Co6ZrHfSc4 (I4/mmm) | DFT-r2SCAN | a-axis lattice constant: 4.465 angstrom | c lattice constant: 18.97 angstrom | D_calc: 7.054 g/cm³ | average nearest-neighbor distance: 2.713 angstrom
CsHS (P21/m), ε_biax = +1% in the (010) plane | DFT-r2SCAN | a-axis lattice constant: 4.928 angstrom | unit-cell parameter b: 5.347 angstrom | c lattice constant: 7.338 angstrom | D_calc: 2.917 g/cm³ | average nearest-neighbor distance: 1.976 angstrom | shortest S–neighbor distance in the first coordination shell: 1.344 angstrom
TaRhCoZn (I-4m2), at 20 GPa | DFT-r2SCAN | a-axis lattice constant: 3.909 angstrom | c lattice constant: 6.605 angstrom | D_calc: 13.43 g/cm³ | average nearest-neighbor distance: 2.559 angstrom
ordered Sn1.5Si1.5Pb (Amm2), at p = 2 GPa | DFT-r2SCAN | a-axis lattice constant: 4.337 angstrom | unit-cell parameter b: 8.649 angstrom | c lattice constant: 12.48 angstrom | D_calc: 6.061 g/cm³ | average nearest-neighbor distance: 2.566 angstrom | shortest Sn–neighbor distance in the first coordination shell: 2.609 angstrom
Al3PAs2 (Imm2), ε_biax = +3% in the (001) plane | DFT-r2SCAN | a-axis lattice constant: 4.086 angstrom | unit-cell parameter b: 12.25 angstrom | c lattice constant: 5.437 angstrom | D_calc: 3.195 g/cm³ | average nearest-neighbor distance: 2.425 angstrom | shortest P–neighbor distance in the first coordination shell: 2.397 angstrom
Ni6VTa (Cmmm), +3% uniaxial deformation along [100] | DFT-r2SCAN | a-axis lattice constant: 5.171 angstrom | unit-cell parameter b: 7.152 angstrom | c lattice constant: 5.020 angstrom | D_calc: 10.45 g/cm³ | average nearest-neighbor distance: 2.476 angstrom | shortest V–neighbor distance in the first coordination shell: 2.510 angstrom
AgSnGaF6 (P312), -1% biaxial strain in the (11-20) plane | DFT-r2SCAN | a-axis lattice constant: 5.682 angstrom | c lattice constant: 4.787 angstrom | D_calc: 5.017 g/cm³ | average nearest-neighbor distance: 2.005 angstrom | shortest Ga–neighbor distance in the first coordination shell: 1.886 angstrom | maximum first-shell bond length around gallium: 1.926 angstrom
MoPt (Pmma) | DFT-r2SCAN | a-axis lattice constant: 4.476 angstrom | unit-cell parameter b: 2.730 angstrom | c lattice constant: 4.951 angstrom | D_calc: 15.97 g/cm³ | average nearest-neighbor distance: 2.730 angstrom [experiment: a = 4.475, b = 2.729, c = 4.914 Å (on the paper's own axes); MoPt (phase not stated): density = 15.7 g/cm³ (approximate)]
InScTe2 (R-3m) | DFT-r2SCAN | a-axis lattice constant: 4.236 angstrom | c lattice constant: 23.87 angstrom | D_calc: 5.572 g/cm³ | average nearest-neighbor distance: 3.061 angstrom
ordered Ga0.5Al0.5N (R3m), ε_biax = +2% in the (10-10) plane | DFT-r2SCAN | a-axis lattice constant: 3.124 angstrom | c lattice constant: 31.35 angstrom | D_calc: 4.620 g/cm³ | average nearest-neighbor distance: 1.923 angstrom | shortest N–neighbor distance in the first coordination shell: 1.911 angstrom | maximum first-shell bond length around nitrogen: 1.988 angstrom
RhSi2 (I4/mcm) | DFT-r2SCAN | a-axis lattice constant: 5.618 angstrom | c lattice constant: 5.337 angstrom | D_calc: 6.273 g/cm³ | average nearest-neighbor distance: 2.422 angstrom | average distance from Rh to its 10 nearest neighbors: 2.552 angstrom
SiGeO4 (P1), +1% biaxial strain in the (100) plane | DFT-r2SCAN | a-axis lattice constant: 4.907 angstrom | unit-cell parameter b: 7.466 angstrom | c lattice constant: 7.508 angstrom | D_calc: 3.446 g/cm³ | average nearest-neighbor distance: 1.652 angstrom | shortest Ge–neighbor distance in the first coordination shell: 1.728 angstrom